Crystal & Space group & System & Theory & Remark & Result & measured \\
\hline
La₂IrSn₄ & Amm2 & under biaxial strain of +1% in the (010) plane & GGA-PBEsol & - & unit-cell parameter a 4.605 Å; lattice parameter b 4.548 Å; c-axis length 17.60 Å; mass density 8.512 g/cc; nearest-neighbor distance averaged over all atoms 2.865 Å; shortest center-to-vertex distance in the Sn coordination polyhedron 2.567 Å & - \\
Au₂CuIn₃Sn₆ & P3m1 & under biaxial strain of +1.6% in the (0001) plane & GGA-PBEsol & - & unit-cell parameter a 4.437 Å; c-axis length 17.50 Å; mass density 8.427 g/cc; nearest-neighbor distance averaged over all atoms 2.826 Å; shortest center-to-vertex distance in the In coordination polyhedron 2.672 Å; maximum first-shell bond length around indium 3.282 Å & - \\
Cd₂ZnSe₃ & I4̄m2 & under biaxial strain of +1% in the (001) plane & r²SCAN & - & calculated smallest valence-to-conduction band gap at the same k-point 1.188 eV & unstrained Cd2ZnSe3 (alloy, P63mc): band gap = 1.99 eV (295 K, photoluminescence) \\
CoSi & Fm-3m & - & GGA-PBEsol & - & average volume per atom 12 Å3/atom & - \\
HfSeS & P-3m1 & - & PBE+D3(BJ) & - & unit-cell parameter a 3.663 Å; c-axis length 23.71 Å; mass density 6.981 g/cc; nearest-neighbor distance averaged over all atoms 2.605 Å; shortest center-to-vertex distance in the Se coordination polyhedron 2.657 Å; maximum first-shell bond length around selenium 2.658 Å & - \\
Sr₂TiMoO₆ & I4/m & -4.5% [100] uniaxial strain, lateral dimensions fixed & GGA-PBE & - & nearest-neighbor distance averaged over all atoms 2.094 Å; shortest center-to-vertex distance in the Sr coordination polyhedron 2.643 Å; maximum first-shell bond length around strontium 2.919 Å & - \\
BiSbS3 & - & sheet, +2.4% biaxial strain in its plane & GGA-PBEsol & without LO-TO splitting & highest-frequency Γ mode without LO–TO splitting 259 cm⁻¹ & - \\
ThCoGa₄ & Cmcm & -1.5% strain applied along the [001] axis & r²SCAN+SOC & - & average volume per atom 18 Å3/atom & - \\
D022 TaAl₃ & - & - & r²SCAN & - & formation enthalpy -0.4 eV atom⁻¹ & formation enthalpy = -26.1 kcal/mol (298 K) \\
W & Im3̄m & - & GGA-PBE & - & DOS near E_F (about ±0.2 eV) 0.458 states/eV per atom; ⟨v_F⟩ 8.043 10⁵ m/s; Hill-averaged shear modulus G_H 157.2 GPa; VRH Young's modulus 403.5 GPa; elastic constant C11 526.6 GPa; elastic constant C12 202.4 GPa & shear modulus = 153 GPa (bcc), Young's modulus = 410 GPa (bcc, 293 K), C11 = 523.3 GPa (single crystal, 300 K, adiabatic), C12 = 198 GPa (bcc) \\
wurtzite InN & P6₃mc & -0.75% strain applied along the [11̄00] axis & r²SCAN & - & mean transverse strain ε_trans 0.237 % & - \\
GaAlO₃ & Pm3̄m & - & GGA-PBE & - & mass density 4.857 g/cc; nearest-neighbor distance averaged over all atoms 1.988 Å; unit-cell parameter a 3.671 Å; mean Ga-site bond distance (CN = 12) 2.596 Å & - \\
W4S5Se3 & P3m1 & - & PBE+D3(BJ) & - & formation enthalpy -0.8 eV atom⁻¹ & - \\
Li2CO3 & C2/c & - & PBEsol+D3(BJ) & doubtful: it relaxed to a cell whose proportions differ from the given one's by over 8% & harmonic average of the effective mass of holes over crystal directions 3.323 m_0 & - \\
TiVRe & Imma & - & r²SCAN & doubtful: it includes the strain energy of another functional's geometry & formation enthalpy -0.3 eV atom⁻¹ & - \\
RuIrSi4 & R-3m & - & PET-OMat-S (machine-learned potential) & doubtful: it relaxed to a cell whose proportions differ from the given one's by over 8% & average volume per atom 16 Å3/atom & - \\
Ti₈Mo₄CN₃ & P3̄m1 & P = 4 GPa & GGA-PBEsol & - & DOS near E_F (about ±0.4 eV) 0.849 states/eV per atom & - \\
SnSi3O8 & C2 & on the lattice of GeSi3O8 & GGA-PBEsol & - & electron effective mass m* 0.70 m_0 & - \\
VCrSi2 & P21 & - & GGA-PBEsol & - & DOS near E_F (about ±0.2 eV) 0.758 states/eV per atom & - \\
InGaAlN₃ & P3m1 & - & GGA-PBE & - & calculated bandgap 0.7 eV & - \\
CuO₂ & Fd3̄m & under biaxial strain of +1% in the (001) plane & GGA-PBE & - & mass density 4.456 g/cc; nearest-neighbor distance averaged over all atoms 1.924 Å; shortest center-to-vertex distance in the Cu coordination polyhedron 1.924 Å; maximum first-shell bond length around copper 1.959 Å; out-of-plane strain normal to (001) -1.517 % & - \\
CdS & P6₃/mmc & - & rev-vdW-DF2 & - & min. optical phonon freq. at Γ (imag. as negative) 56.19 cm⁻¹ & - \\
CoPd₃B₂ & Fmm2 & - & TPSS & - & net magnetic moment μ 0.0 μ_B/atom & - \\
GeSi6C & Pm & +2% biaxial strain in the (010) plane & GGA-PBEsol & - & average volume per atom 18 Å3/atom & - \\
HfWO₅ & Pmn2₁ & -0.5% strain applied along the [001] axis & GGA-PBE & doubtful & harmonic average of the effective mass of holes over crystal directions 1.805 m_0 & - \\
ScSbSe₂Te & R3m & - & PET-OMat-S+D3(BJ) (machine-learned potential) & - & average volume per atom 26 Å3/atom & - \\
HfZrMo₂N₄ & C2 & - & GGA-PBEsol & - & mass density 10.13 g/cc; nearest-neighbor distance averaged over all atoms 2.165 Å; unit-cell parameter a 5.964 Å; lattice parameter b 10.31 Å; c-axis length 6.273 Å; angle β between the conventional lattice vectors a and c 118.4 deg & - \\
GeO2 & C2221 & - & HSEsol & - & calculated bandgap 5.1 eV & GeO2 (rutile, P42/mnm): band gap = 4.68 eV \\
Al₃B₅As₈ & Pmm2 & - & optB88-vdW & - & calculated bandgap 0.6 eV & - \\
CoHfTa2O8 & P2 & - & PBE+U & - & average volume per atom 12 Å3/atom & - \\
Ir₂Pd & I4/mmm & -4.5% strain applied along the [001] axis & GGA-PBE & - & average volume per atom 15 Å3/atom & - \\
Ba₃HfTi₂O₉ & Cmmm & - & GGA-PBEsol & doubtful & harmonic average of the effective mass of holes over crystal directions 1.343 m_0 & - \\